First-principles data

Task: estimate the rVV10 result for Bi4GeTe7 (space group P-3m1) (uniaxial [11-20] strain of -1.6%).
Answer: volume per atom 34.6 Å3/atom

Task: estimate the PET-OMat-S+D3(BJ) (machine-learned potential) result for SnGeSSe3 (space group P3m1).
Answer: volume per atom 23.3 Å3/atom

Q: What does LAK give for HfO8Si3 (space group C2/m)?
A: The volume per atom is 8.9 Å3/atom.

Task: estimate the BEEF-vdW result for AlAsSeZn (space group R3m).
Answer: volume per atom 23.9 Å3/atom

Experimentally, SrSiO3 (C2/c) at ambient pressure has a volume of 14.87 Å³/atom (293 K, diffraction).
Q: What does r2SCAN meta-GGA give for cubic perovskite strontium metasilicate (at a pressure of 10 GPa)?
A: The volume per atom is 9.4 Å3/atom.

Task: estimate the r2SCAN meta-GGA result for Cs2H5KOZr (space group I4mm) (uniaxial [100] strain of -1%).
Answer: volume per atom 20.6 Å3/atom

Task: estimate the r²SCAN+rVV10 result for CrF6 (space group R-3) (at 2 GPa) (remark: doubtful).
Answer: volume per atom 11.1 Å3/atom

Q: What does MACE-MPA-0 (machine-learned potential) give for MoPt2Ta (space group Pmmm)?
A: The volume per atom is 15.9 Å3/atom.